Simulation summary

formula & symmetry & system & method & result & measured \\
\hline
YZnSn & P63/mmc & (10-14) surface & r2SCAN & surface energy σ 1.04 J/m2 & - \\
Ti5MnSb2 & I4/mcm & (210) surface & r2SCAN & surface energy σ 1.45 J/m2 & - \\
Br1 H1 O1 Pb1 & C2/m & - & an optimally tuned hybrid (PBE-based, with a spin-orbit correction) & computed Eg^dir − Eg (optimally tuned hybrid) 0.03 eV & - \\
Cd1 In2 Se4 & I-42m & - & HSE06 & computed smallest direct gap 1.66 eV & Cd1 In2 Se4 (P-42m): smallest direct gap 1.72 eV (photocurrent spectral response in a photoelectrochemical cell) \\